Computed values

monoclinic SnGe4Si7 in Cm, (010)-plane biaxial strain: -1%
functional: r2SCAN
volume: 21.7 A^3/atom

tetragonal zinc orthotitanate in P4322, (001)-plane biaxial strain: +0.75%
functional: r2SCAN
volume: 10.9 A^3/atom
expt.: unstrained Zn2TiO4 (P4322): volume 10.81 Å³/atom (diffraction)

orthorhombic Cu4Ag3Ni in Pmm2
functional: PET-OMat-S (machine-learned potential)
volume: 13.9 A^3/atom

Pb5HgSeTe5 in P3m1
functional: PET-OMAD-S (machine-learned potential)
volume: 31.5 A^3/atom

SeBr3 in Cm, at 3 GPa
functional: PET-OMat-S+D3(BJ) (machine-learned potential)
volume: 26.6 A^3/atom

HfTa2NiSi4 in Pmm2, at 3 GPa
functional: HSE12s
volume: 14.8 A^3/atom

rhombohedral AgPdPt2Mg4 in R-3m
functional: LDA
volume: 15.4 A^3/atom

orthorhombic RuTiZr4N6 in Amm2
functional: PBEsol
volume: 11.3 A^3/atom

Nb3GaC2 in P63/mmc
functional: HSE03
volume: 13.2 A^3/atom

Ti6HfAl in P-6m2
functional: PBEsol
volume: 17.1 A^3/atom

tetragonal ZnScMg in P4/nmm
functional: PBEsol
volume: 19.4 A^3/atom

Pb2MnReO6 in Fm-3m
functional: CHGNet 0.3.0 (machine-learned potential)
volume: 13.7 A^3/atom